Computed values

compound; symmetry; system; observed; method; remark; result
PbBaGe2O6; P4/mmm; -; -; MACE-MPA-0 (machine-learned potential); without LO-TO splitting; top optical phonon 530 cm⁻¹
CuFeTa2O7; C2; on the lattice of CuFeV2O7; -; GGA-PBEsol; -; net moment 0.39 μB per atom
NbTi2HfSi8; Amm2; -; -; SevenNet-l3i5 (machine-learned potential); -; lowest optical phonon at the zone centre (negative if imaginary) 117.5 cm⁻¹
Cu2InScO4; P-3m1; -; -; r²SCAN; -; lowest optical phonon at the zone centre (negative if imaginary) 44.63 cm⁻¹
NbWIr2O8; Pm; -; -; MACE-MPA-0 (machine-learned potential); "doubtful: it relaxed to a cell whose proportions differ from the given one's by over 8%; without LO-TO splitting"; top optical phonon 636 cm⁻¹
Mo2SSe3; -; sheet, +2% uniaxial strain in its plane, at right angles to a shortest lattice vector, other dimensions held; -; GFN1-xTB (tight binding); -; "energy relative to the unstrained cell 3.058 meV/atom; uniaxial stress, positive in tension 1.486 N/m"
TiPtN2; R-3m; at a pressure of 15 GPa; -; r²SCAN; -; "density of states within about 0.2 eV of the Fermi level 0.613 states/eV per atom; mean Fermi velocity 3.891 10⁵ m/s"
zinc-blende aluminum phosphide; -; -; smallest direct gap 3.6 eV (298 K, at zone centre); PBE0; -; calculated smallest direct gap 5.116 eV
W3NbTe8; Pmm2; -; -; rev-vdW-DF2; -; energy of formation -0.14 eV per atom
ordered AlP0.375As0.625; Cm; Cm ordering, 50% unlike pairs; -; GFN1-xTB (tight binding); -; volume 21.5 Å³ per atom
Ga3AlAs4; Amm2; at 2 GPa; Ga0.75Al0.25As (alloy, F-43m): band gap 1.81 eV (film, 300 K, direct, reflectivity); GGA-PBE; -; calculated band gap 0.64 eV
PtCdCl6; R-3m; -; -; rSCAN; doubtful: it includes the strain energy of another functional's geometry; energy of formation -0.86 eV per atom
beta-cristobalite SiO2; I-42d; +1% biaxial strain in the (001) plane; unstrained SiO2 (P3121): volume 12.62 Å³/atom (diffraction); GGA-PBE; -; volume 15.9 Å³ per atom
ZrSnSr2S2O4; I4/m; -; -; LDA; -; energy of formation -2.50 eV per atom
As4O3S3; C2; -; -; MACE-MPA-0+D3(BJ) (machine-learned potential); -; lowest optical phonon at the zone centre (negative if imaginary) 26.92 cm⁻¹
HfOS (hafnium oxysulfide); P2_13; -; -; PBE0@PBE; -; calculated band gap 4.77 eV
Ni3PtGe2Si2; Pm; +2.4% isotropic strain within the (100) plane; -; AM05; -; calculated band gap 0.00 eV
ZrSi5N8; Pm; -0.8% biaxial strain in the (100) plane; -; GFN1-xTB (tight binding); -; "energy relative to the unstrained cell 1.165 meV/atom; mean in-plane stress, positive in tension -1.950 GPa"
NiCoSb6; C2/m; -; -; PET-OMat-S (machine-learned potential); -; volume 24.1 Å³ per atom
Ge3C; P3m1; -; -; GGA-PBEsol; -; volume 17.2 Å³ per atom
PbSiCS; -; sheet; -; GGA-PBEsol; -; "lattice constant a 3.556 Å; mean distance to the nearest neighbour 2.029 Å; height between the outermost atoms 3.953 Å"
Ba2CaSn3O9; P4/mmm; -; -; rigid-ion Morse (force field); without LO-TO splitting; top optical phonon 798 cm⁻¹
GaP (gallium phosphide); R-3m; -1.6% isotropic strain within the (10-10) plane; -; GFN1-xTB (tight binding); -; "energy relative to the unstrained cell 4.939 meV/atom; mean in-plane stress, positive in tension -2.149 GPa"
ordered VGe0.5Sn0.5; P3m1; -; -; LDA; -; mean Fermi velocity 2.809 10⁵ m/s